Simulation summary

[DFT-HSE06] PbK4Ge3 (#218): calculated band gap = 1.35 eV
[DFT-HSE06] ordered Cd0.5Zn0.5Sb (#14): calculated band gap = 0.38 eV
[DFT-HSE06] VNb2AlLi2O10 (#87): calculated band gap = 3.24 eV
[HSE06+D3] TeO2 (#61): calculated band gap = 3.42 eV [measured: optical gap 3.7 eV (optical absorption)]
[DFT-HSE06] BiMg2KSe (#11): calculated band gap = 1.90 eV
[DFT-r2SCAN] Al4Ga4Cu3Ni (#160): calculated band gap = 0.00 eV
[HSEsol] WO3 (#143): calculated band gap = 3.00 eV [measured: WO3 (P21/c): band gap 2.6 eV (n-type)]
[DFT-HSE06] CuGe2P3 (#44): calculated band gap = 0.34 eV [measured: CuGe2P3 (phase not stated): band gap 0.9 eV (298 K)]